formula	symmetry	case	experiment	theory	atomic volume [Å^3/atom]
TiVSi	P4/nmm	-	-	r2SCAN	14.4
trigonal TiTe2	P-3m1	-	-	r²SCAN+D4	28.3
orthorhombic Li4Ba3Ti2N6	Pnnm	-	-	r²SCANh	16.9
hexagonal MgRhAs	P63/mmc	-	-	r2SCAN	16.0
trigonal Sr3Ca5Ni	P3m1	spin polarization neglected	-	r2SCAN	42.9
U2CoOs	C2	-	-	r2SCAN	16.8
rhombohedral InTaI6	R-3	-	-	r2SCAN	42.0
rhombohedral FeCo3NiAl3	R-3m	-	-	PBE	11.7
CsLiSO4	F-43m	-	CsLiSO4 (Pnma): volume 16.25 Å³/atom (diffraction)	PBEsol	16.9
hexagonal Ti2SnSb	P-6m2	-	-	r2SCAN	22.2
Cr5O9Cl6	R3	-	-	r²SCAN+rVV10	19.9
Y3Sc2Ga3	P63/mcm	-	-	PBE	24.0
tetragonal LiCoAlH5	P4/nmm	-	-	r2SCAN	6.9
orthorhombic Ca2PdN2	Immm	-	-	HSEsol	13.3
L21 Fe2TiSi	-	-	-	r2SCAN	11.2
tetragonal CuGa2PN4	I-4	-	-	r²SCANh	10.3
ThNH	Pnma	-	-	r²SCANh	14.9
CaNi	Cmcm	-	-	r2SCAN	21.9
Hg2IBr	I4mm	-	-	r²SCAN+D4	33.6
La2Dy4O9	Cm	-	-	r2SCAN	14.8
Mn2SnSe4	Cmmm	-	-	r²SCAN+rVV10	22.6
orthorhombic Ta2WOs3Si3	Ima2	-	-	PBE	14.8
rhombohedral Mn2Fe4GeSi	R-3m	-	-	r2SCAN	11.7
Li4CuAlSe4	P21/m	-	-	r²SCAN+rVV10	18.4
rhombohedral Cs3Cr2F12	R3m	-	-	r²SCAN+U	20.2
triclinic RbP3O8	P1	-	-	r2SCAN	18.7
tetragonal RaMgCl4	I41/a	-	-	r²SCAN+rVV10	29.7
orthorhombic DyRuB4	Cmmm	-	-	PBE	10.2
hexagonal Ba2Ca3AuBi3	P63/mcm	spin polarization neglected	-	r2SCAN	34.9
low-cristobalite AlPO4	C2221	-	AlPO4 (P3121): volume 12.89 Å³/atom (diffraction)	r²SCAN0	14.9
monoclinic Y5Fe10Ir3	C2/m	-	-	PBE	16.2
orthorhombic NiWO4	Cmcm	-	NiWO4 (P2/c): volume 10.65 Å³/atom (diffraction)	r²SCAN+U	12.8